First-principles data

crystal; symmetry; case; method; Pourbaix decomposition energy at pH 0 and 0.3 V [eV atom⁻¹]; fraction of non-O, non-H atoms dissolved or released as gas at pH 0 and 0.3 V [%]; volume ratio of oxygen-containing solid products to the parent phase at pH 0 and 0.3 V
Nb2GaC MAX phase; P63/mmc; pH: 0; a Pourbaix diagram (r²SCAN, with tabulated energies of ions and oxides); 2.53; 50; 1.5
monoclinic C3Mo2Zr2; C2/m; pH: 0; a Pourbaix diagram (r²SCAN, with tabulated energies of ions and oxides); 2.21; 71; 0.8